{"compound": "CdZn4S2Te3", "space_group": "Cm", "method": "r²SCAN", "volume [Å³ per atom]": 25.8}
{"compound": "ScMnCo2C", "space_group": "P4/mmm", "method": "GGA-PBEsol", "volume [Å³ per atom]": 10.9}
{"compound": "ordered In0.2Ga0.8As", "space_group": "I-4m2", "method": "SevenNet-l3i5 (machine-learned potential)", "volume [Å³ per atom]": 24.9}
{"compound": "L21 ScPd2Ga", "method": "r²SCAN", "volume [Å³ per atom]": 15.9, "measured": "volume 15.97 Å³/atom (diffraction)"}
{"compound": "ordered ZrTe1.5Se0.5", "space_group": "Cm", "method": "r²SCAN", "volume [Å³ per atom]": 26.0}
{"compound": "SrLaAu3", "space_group": "Cmcm", "method": "PET-MAD-S 1.6 (machine-learned potential)", "volume [Å³ per atom]": 26.8}
{"compound": "WPtAu", "space_group": "P4/nmm", "method": "PET-OMat-S (machine-learned potential)", "volume [Å³ per atom]": 16.5}
{"compound": "Tl2LiAgBr2Cl2", "space_group": "Pmm2", "method": "B3PW91", "volume [Å³ per atom]": 29.7}
{"compound": "SrCa2Mg3O6", "space_group": "C2/m", "method": "r²SCAN", "volume [Å³ per atom]": 12.3}
{"compound": "InGaAl3P5", "space_group": "Imm2", "method": "r²SCAN+D4", "volume [Å³ per atom]": 21.2}
{"compound": "ordered Mg2Si0.5Ge0.5", "space_group": "P4/mmm", "method": "revTPSS", "volume [Å³ per atom]": 21.4}
{"compound": "BaSrLa2Ti4O12", "space_group": "I4/mmm", "method": "SevenNet-0 (machine-learned potential)", "volume [Å³ per atom]": 12.6}